Calculated properties

SrPbTi₂O₆ in P4/mmm, No. 123, +1.5% biaxial strain in the (001) plane, other dimensions held by r2SCAN meta-GGA (remark: doubtful) → hole mass (harmonic mean over directions) 1.648 m_e
ordered NbAs₀.₁₂₅P₀.₈₇₅ in C2, No. 5, +1.5% biaxial strain in the (001) plane by PET-MAD-S 1.6 (machine-learned potential) → volume 17 Å³/atom
HfNbSe₄ in C2/m, No. 12 by PBE+D3(BJ) → density of states within about 0.2 eV of the Fermi level 0.418 states/eV per atom
Fe5Pd in P-3m1 by MACE-MPA-0 (machine-learned potential) → elastic constant C11 212.2 GPa, elastic constant C12 101.1 GPa, elastic constant C13 67.00 GPa, elastic constant C33 222.1 GPa, elastic constant C44 20.37 GPa
YScInN₃ in P3m1, No. 156 by HSE06 hybrid DFT → theoretical band gap 2.2 eV
potassium fluorogermanate (K₂GeF₆) in P3̄m1, No. 164, on the lattice of K2IrF6 by HSE03 → theoretical smallest direct gap 8.213 eV
Mo3WS8 in Pmm2, -0.8% biaxial strain in the (010) plane by rev-vdW-DF2 → hole mass (harmonic mean over directions) 0.721 m_e
yttrium scandate (YScO₃) in I4/mcm, No. 140 by GGA-PBE → lowest optical phonon at the zone centre (negative if imaginary) -248.8 cm⁻¹
24R-silicon carbide, +0.75% uniaxial strain along [11-20] by PET-OMat-S (machine-learned potential) → energy relative to the unstrained cell 0.843 meV/atom, uniaxial stress, positive in tension 3.368 GPa
GaAlP2 in P-4m2, +2.4% biaxial strain in the (110) plane by GGA-PBEsol → volume 21 Å³/atom
GeCo in Pm3̄m, No. 221 by SCAN → net magnetic moment 0.5 μB/atom
wurtzite germanium carbide in P6₃mc, No. 186 by GGA-PBE → density 5.755 g/cm³, mean distance to the nearest neighbour 1.991 Å, lattice constant a 3.248 Å, lattice constant c 5.345 Å, mean distance from the Ge site to its 4 nearest neighbours 1.994 Å
titania (TiO₂) in Pa3̄, No. 205, on the lattice of SnO2 by GGA-PBEsol → Poisson's ratio (Hill average) 0.292, longitudinal speed of sound in a polycrystal 7.062 km/s, transverse speed of sound in a polycrystal 3.828 km/s, elastic Debye temperature 569.0 K; vs observed: unstrained TiO2 (P42/mnm): longitudinal speed of sound 9.26 km/s (Voigt-Reuss-Hill average of measured elastic constants); unstrained TiO2 (phase not stated): Debye temperature 760 K (calorimetric, low-temperature limit); unstrained TiO2 (rutile, P42/mnm): transverse speed of sound 5.15 km/s (polycrystal); unstrained TiO2 (tetragonal): Poisson's ratio 0.268 (293 K, polycrystal average from single-crystal data)
Gd₃Ru₆B₂Sn₂ in P6̄2m, No. 189 by PBE+U → formation energy -0.2 eV/atom
MgZn5O6 in P-3m1 by WC → theoretical band gap 1.5 eV
magnesium germanium nitride (MgGeN₂) in P2₁/c, No. 14, +2% biaxial strain in the (010) plane, other dimensions held by GGA-PBEsol → theoretical smallest direct gap 2.128 eV; vs observed: MgGeN2 (Pna21): band gap 4.28 eV (film, optical transmittance)
NiSi2 in Fm-3m by GGA-PBE → density of states within about 0.2 eV of the Fermi level 0.304 states/eV per atom, mean Fermi velocity 6.816 10⁵ m/s
AgAu₅AlSn in R3m, No. 160 by GGA-PBEsol → density of states within about 0.2 eV of the Fermi level 0.285 states/eV per atom
tantalum mononitride (TaN) in P6₃mc, No. 186 by r2SCAN+SOC → volume 13 Å³/atom; vs observed: TaN (P6/mmm): volume 11.31 Å³/atom (diffraction)
Mg₃ZnSn₂O₈ in R3̄m, No. 166, +0.8% uniaxial strain along [0001] by PET-OMat-S (machine-learned potential) → volume 12 Å³/atom
TiCoSi in P-62m, -3% biaxial strain in the (0001) plane by GGA-PBEsol → strain normal to the (0001) plane 2.813 %
InGa₂Al₃N₆ in Cm, No. 8, +1.2% biaxial strain in the (010) plane by GGA-PBE → mean electron effective mass 0.20 m_e
Pb3S2Se in P-3m1 by GGA-PBE (remark: doubtful) → hole mass (harmonic mean over directions) 0.131 m_e
Pd₃Au₃Sn₂ in R3m, No. 160 by GGA-PBE → density 13.15 g/cm³, mean distance to the nearest neighbour 2.815 Å, lattice constant a 4.642 Å, lattice constant c 23.29 Å, mean distance from the Au site to its first shell of neighbours 2.964 Å